Calculated properties

Measurements on Ag2WO4 (Fd-3m) find a = 9.35 Å (powder). With HSE06+D3, we obtain for gamma-silver(I) tungstate in No. 227 (remark: D3 may have made this false) a lattice constant a of 9.304 Å.
Measurements on NbCr2 (Fd-3m) find a shear modulus of 81.7 GPa (experiment quoted from Thoma et al. 1997), a Young's modulus of 220 GPa (Laves, 298 K, approximate value) and a Poisson's ratio of 0.34 (experiment quoted from Chu et al. 1995). With DFT (PBE), we obtain for C15 NbCr2 in Fd-3m an isotropic shear modulus of 63.5 GPa, an isotropic Young's modulus of 174 GPa, an isotropic Poisson's ratio of 0.373, an elastic constant C11 of 303 GPa, an elastic constant C12 of 191 GPa and an elastic constant C13 of 191 GPa.